Calculated properties

Formula  Symmetry  System  Method  Remark  Result  measured
SnSbO₄  I-4m2  -  MACE-MPA-0 (machine-learned potential)  -  frequency of the lowest Γ-point optical mode (negative values denote imaginary frequencies) 119.3 cm⁻¹  -
PbCdTeSe  P4/mmm  -  PBEsol  -  DOS near E_F (about ±0.2 eV) 0.171 states/eV per atom; mean Fermi velocity ⟨v_F⟩ 6.598 10⁵ m/s  -
ordered AlP₀.₂As₀.₈  R-3m  +3.6% uniaxial strain parallel to [0001]  HSE06  -  theoretical band gap E_g 0.0 eV  -
Ba₂Ru₃O₈  C2/m  -  MS-B86bl  -  DOS near E_F (about ±0.4 eV) 0.624 states/eV per atom  -
InGaZnO4  R3m  +1.5% biaxial strain in the (10-10) plane, other dimensions held  PBEsol  -  strain energy per atom 5.582 meV per atom; half-trace of the in-plane stress tensor (compression negative) 5.322 GPa  -
Cs₂SnBr₄I₂  I4/mmm  -  PBEsol  doubtful  orientationally averaged effective hole mass (harmonic average) 0.887 m₀  -
K5AuO2Se  P4/mmm  -  MACE-MPA-0 (machine-learned potential)  -  ΔE_f -1.1 eV atom⁻¹  -
Co4CuIn3  P4/mmm  -  PBEsol  -  transverse sound velocity v_t of the polycrystalline aggregate 2.324 km/s; Debye temperature (elastic) 325.0 K  -
CdHg3S4  P-43m  +3% biaxial strain in the (110) plane, other dimensions held  TM  -  strain energy per atom 16.57 meV per atom; half-trace of the in-plane stress tensor (compression negative) 3.354 GPa  -
Ge₃Hg₃Se₅Te  C2/m  -  MACE-MPA-0 (machine-learned potential)  -  volume per atom 25 A^3/atom  -
TaRu  P4/mmm  +1% biaxial strain in the (100) plane  HSEsol  -  theoretical band gap E_g 0.0 eV  -
La₂Lu₂SiGeO  Cmmm  -  SevenNet-l3i5 (machine-learned potential)  -  transverse sound velocity v_t of the polycrystalline aggregate 2.101 km/s; Debye temperature (elastic) 246.3 K  -
ordered Cd₀.₅Hg₀.₅S  R3m  biaxial ε_∥ = -0.75%, (10-10) plane  ωB97X  -  theoretical band gap E_g 5.4 eV  -
Cs₂UO₄  I4/mmm  biaxial ε_∥ = +0.75%, (001) plane  r2SCAN  -  frequency of the lowest Γ-point optical mode (negative values denote imaginary frequencies) 66.52 cm⁻¹; average high-frequency dielectric constant 3.789; directionally averaged long-wavelength refractive index 1.946; linear birefringence (e-ray index minus o-ray index) -0.212  -
CoCuInSb  P2/m  -  r2SCAN  -  unit-cell edge length a 5.033 angstrom; unit cell dimension b 3.968 angstrom; lattice constant c 7.047 angstrom; ρ_calc 8.478 g/cc; average nearest-neighbour interatomic distance 2.553 angstrom; β angle of the conventional unit cell 91.91 °  -
TaPd2Au  I4/mmm  -  PET-OMat-S (machine-learned potential)  -  ΔE_f -0.4 eV atom⁻¹  -
Ti₅Ta₄Co  P4/mmm  -  SOGGA11  -  DOS near E_F (about ±0.2 eV) 1.508 states/eV per atom  -
InAl₃P₃Sb  Pmm2  +2% uniaxial strain parallel to [001]  r2SCAN  -  volume per atom 24 A^3/atom  -
anatase-type ZrO₂  -  -  HSE06  -  theoretical band gap E_g 5.6 eV  ZrO2 (P21/c): band gap 5.3 eV
TiWMoCo  Imm2  +1% uniaxial strain parallel to [010]  PBEsol  -  DOS near E_F (about ±0.2 eV) 1.005 states/eV per atom; mean Fermi velocity ⟨v_F⟩ 3.208 10⁵ m/s; spin polarization near E_F 7.26 %; largest local magnetic moment (spin contribution) 0.948 Bohr magnetons; strain energy per atom 0.737 meV per atom; uniaxial stress (+ tensile, − compressive) 2.097 GPa  -
RbLiH2Br2Cl2  P1  -  HSE06  -  ρ_calc 2.463 g/cc; average nearest-neighbour interatomic distance 1.927 angstrom; unit-cell edge length a 6.449 angstrom; unit cell dimension b 7.071 angstrom; lattice constant c 10.72 angstrom  -
RhCo₆Pt  P-6m2  -  r2SCAN  -  ΔE_f -0.1 eV atom⁻¹  -
Rb4HgP2  R-3m  -  MS2  -  theoretical direct gap E_g,dir 1.241 eV  -
La₇YO₁₂  Pm  -  PET-OMAD-S (machine-learned potential)  -  volume per atom 15 A^3/atom  -
Ag₂CdGeS₃Te  Cm  -  PBEsol  -  volume per atom 24 A^3/atom  -
Lu₂ScAlO₆  C2/m  -  vdW-DF2  -  volume per atom 12 A^3/atom  -
Re₃Ir  Pm-3m  biaxial ε_∥ = +2%, (001) plane  PET-OMat-S (machine-learned potential)  -  strain energy per atom 16.86 meV per atom; half-trace of the in-plane stress tensor (compression negative) 9.127 GPa  -
BaAgSi6  P4/mmm  on the lattice of BaAgGa6  PET-OMat-S (machine-learned potential)  -  bulk modulus B_0 29 GPa  -
Ag₂TeCl₆  R-3  R3 configuration, 67% heteroatomic pairs  rev-vdW-DF2  -  volume per atom 25 A^3/atom  -
MgHgZnS₃  P3m1  -  PBEsol  -  electron effective mass m* 0.13 m₀  -
C₆H₁₂AgN₂O₈  P-1  biaxial ε_∥ = -1.2%, (001) plane  r2SCAN+D3(BJ)  -  distance from nitrogen to the furthest atom in its first coordination sphere 1.346 angstrom; strain component in the direction normal to (001) 1.442 %  -
Mn₂Ru₄SiGe  P4/mmm  -  HSE06  -  bulk modulus B_0 235 GPa  -